crystal  symmetry  system  measured  theory  volume [Å³/atom]
Hg4ZnSe4Te  No. 44  biaxial ε∥ = +1%, (001) plane  -  Stillinger-Weber (force field)  28.3
Zr4FeCo  No. 97  -  -  PET-OMat-S (machine-learned potential)  18.6
SrCaSnO4  No. 63  -  -  MACE-MPA-0 (machine-learned potential)  14.8
carbon ditelluride  No. 60  pressurized to 2 GPa  -  r2SCAN+rVV10  28.7
In4BSb2As3  No. 160  -  -  GGA-PBEsol  27.8
WAlO4  Cmmm  +0.75% uniaxial strain along [010]  unstrained WAlO4 (C2/m): volume = 9.78 Å³/atom (diffraction)  r²SCAN  9.9
Zn3STe2  No. 21  atomic ordering with C222 symmetry  -  HSE  23.2
MoZrCN  P4mm  -  -  PET-OMat-S (machine-learned potential)  11.5
V4CuNi3  Fmm2  -1.5% biaxial strain in the (001) plane  -  GGA-PBEsol  11.4
MoCo5  Cmmm  -1.5% biaxial strain in the (100) plane  -  r²SCAN  11.2
Y5NiS4  I4/m  -  -  MACE-MPA-0 (machine-learned potential)  21.7
Ag2SnSbSe4  No. 10  -  -  GGA-PBEsol  22.5